Calculated properties

[r²SCAN] TaWN2 (P3m1, No. 156): ρ = 13.16 g/cc, mean NN distance = 1.963 Å, unit-cell edge length a = 3.047 Å, c lattice constant = 6.164 Å, average Ta-site bond length (4 nearest neighbors) = 2.047 Å
[GGA-PBEsol] Ga2PdLi (Fm-3m, No. 225): ρ = 7.462 g/cc, mean NN distance = 2.634 Å, unit-cell edge length a = 6.082 Å, average Pd-site bond length (8 nearest neighbors) = 2.634 Å; vs experimental value: a = 6.055 Å (diffraction)
[GGA-PBEsol] AgPt (I4_1/amd, No. 141): ρ = 16.01 g/cc, mean NN distance = 2.790 Å, unit-cell edge length a = 4.042 Å, c lattice constant = 7.695 Å, average Ag-site bond length (12 nearest neighbors) = 2.813 Å
[r²SCAN] ZrSiC2 (R3m, No. 160): ρ = 4.456 g/cc, mean NN distance = 1.973 Å, unit-cell edge length a = 3.309 Å, c lattice constant = 16.90 Å, average Zr-site bond length (4 nearest neighbors) = 2.153 Å
[GGA-PBEsol] zinc-blende GaP (F-43m, No. 216), +1.6% biaxial strain in the (001) plane: ρ = 4.091 g/cc, mean NN distance = 2.368 Å, shortest center-to-vertex distance in the Ga coordination polyhedron = 2.368 Å, longest Ga–neighbour distance in the first coordination sphere = 2.368 Å, lattice strain perpendicular to the (001) planes = -1.454 %; vs experimental value: unstrained GaP (zinc blende, F-43m): density = 4.138 g/cm³
[GGA-PBEsol] antifluorite Na2Se, +1.5% uniaxial strain along [001]: ρ = 2.653 g/cc, mean NN distance = 2.940 Å, shortest center-to-vertex distance in the Na coordination polyhedron = 2.940 Å, longest Na–neighbour distance in the first coordination sphere = 2.940 Å, average Poisson strain = -0.363 %; vs experimental value: unstrained Na2Se (Fm-3m): density = 2.625 g/cm³ (283 K)
[GGA-PBEsol] PdMgF6 (R-3): ρ = 4.206 g/cc, mean NN distance = 1.923 Å, unit-cell edge length a = 4.978 Å, c lattice constant = 13.50 Å, average Mg-site bond length (6 nearest neighbors) = 1.992 Å; vs experimental value: density = 4.21 g/cm³ (LiSbF6 type, X-ray), a = 4.98 Å (powder)
[GGA-PBEsol] SrBa (Pm-3m, No. 221): ρ = 3.396 g/cc, mean NN distance = 4.149 Å, average distance between Ba and its 8 nearest neighbours = 4.149 Å, average distance between Sr and its 8 nearest neighbours = 4.149 Å
[GGA-PBEsol] breithauptite (NiSb) (P63/mmc): ρ = 8.903 g/cc, mean NN distance = 2.562 Å, unit-cell edge length a = 3.917 Å, c lattice constant = 5.065 Å, average Sb-site bond length (6 nearest neighbors) = 2.592 Å; vs experimental value: density = 8.629 g/cm³ (breithauptite, calculated from X-ray cell), a = 3.942, c = 5.155 Å (NiAs type (B8), 50 at.% Sb)
[GGA-PBEsol] cubic Na2S, +1% biaxial strain in the (001) plane: ρ = 1.864 g/cc, mean NN distance = 2.826 Å, shortest center-to-vertex distance in the S coordination polyhedron = 2.826 Å, longest S–neighbour distance in the first coordination sphere = 2.826 Å, lattice strain perpendicular to the (001) planes = -0.589 %; vs experimental value: unstrained Na2S (Fm-3m): density = 1.86 g/cm³ (298 K)
[GGA-PBEsol] PdNi3Sc4Sb4 (P-43m, No. 215): ρ = 6.926 g/cc, mean NN distance = 2.633 Å, unit-cell edge length a = 6.106 Å, average distance between Ni and its 8 nearest neighbours = 2.629 Å, average distance between Pd and its 8 nearest neighbours = 2.691 Å
[GGA-PBEsol] Ru3NbAl2 (P4/mmm, No. 123): ρ = 8.880 g/cc, mean NN distance = 2.619 Å, unit-cell edge length a = 3.060 Å, c lattice constant = 8.986 Å, average Al-site bond length (8 nearest neighbors) = 2.621 Å